Computed values

Ga3N2O2F11 [P-1] by HSE06 → calculated band gap 5.06 eV
ZnS (zinc(II) sulfide) [Pnma, #62] by HSE06 → calculated band gap 3.49 eV [measured: ZnS (phase not stated): band gap 3.6 eV (bulk)]
NaAlSi3As2 [R3m] by HSE06 → calculated band gap 0.96 eV
MgMn(BO3)2 [R-3] by r2SCAN+U → calculated band gap 2.60 eV
ordered W0.5Mo0.5Te2 [Cm, #8] by HSE06 → calculated band gap 1.42 eV
sodium aluminum niobium oxide (Na2AlNbO5) [Cc, #9] by HSE06 → calculated band gap 4.28 eV
AgGe2Br5 [C2/m, #12] by DD-RSH-CAM with spin-orbit coupling → calculated band gap 3.01 eV
NdPO4 (neodymium orthophosphate) [I41/amd, #141] by HSE06 (remark: 4f levels left out) → calculated band gap 7.38 eV
LaRh3O6 [Cmcm] by HSE06 → calculated band gap 3.32 eV
Be2SiC2 [P63mc, #186] by HSE06 → calculated band gap 1.21 eV
intermetallic TaRu7 [P-6m2, #187] by r2SCAN → calculated band gap 0.00 eV
YScSi2O4N2 [C2/c] by HSE06 → calculated band gap 4.85 eV
LiGe3N4 [Pbca, #61] by HSE06 → calculated band gap 4.00 eV
BaPbF6 (barium hexafluoroplumbate) [R-3, #148] by DD-r2SCANH with spin-orbit coupling → calculated band gap 7.89 eV
BeF2 (beryllium fluoride) [Cmc21, #36] by HSE06 → calculated band gap 10.97 eV
Ag2CdSnSe4 [Pc] by HSE06 → calculated band gap 0.99 eV
GaCdSbS [Pmn21, #31] by HSE06 → calculated band gap 0.98 eV
V4Sr2KSi2N11 [P4bm, #100] by r2SCAN → calculated band gap 1.06 eV
CaO (calcia) [Cmcm, #63] by HSE06 → calculated band gap 4.99 eV [measured: CaO (Fm-3m): band gap 7.0 eV]
nickel iridium oxide (NiIrO4) [Cmmm, #65] by r2SCAN → calculated band gap 0.00 eV
Sn3Pt4Zr3YSb [P-43m, #215] by HSE06 → calculated band gap 1.31 eV
gold molybdenum telluride (Au3MoTe3) [Pm, #6] by PBEsol → calculated band gap 0.00 eV
cobalt hafnium telluride (CoHfTe) [F-43m, #216] by r2SCAN → calculated band gap 0.00 eV
Hf2Re4Si5 [Ibam] by r2SCAN → calculated band gap 0.00 eV
SiSF8 [R3, #146] by r2SCAN+rVV10 → calculated band gap 5.47 eV
Ti3O4(TeO3)2 [P-1] by HSE06 → calculated band gap 3.86 eV
GaAsS3 [Cmc21] by DD-r2SCANH with spin-orbit coupling → calculated band gap 2.07 eV
intermetallic TiNbCu [P4/nmm, #129] by r2SCAN → calculated band gap 0.00 eV
Na6PdSc2O7 [P-1] by r2SCAN+rVV10 → calculated band gap 2.28 eV
indium gallium nitride (InGa2N3) [Cc, #9] by r2SCANh → calculated band gap 1.84 eV
MoNb2Sb3Te4 [I-42m, #121] by r2SCAN+rVV10 → calculated band gap 0.55 eV
strontium palladium oxide (SrPd3O4) [Pm-3n, #223] by HSE06 → calculated band gap 0.32 eV [measured: band gap 0.22 eV (cubic NaPt3O4-type, ceramic, transport measurements)]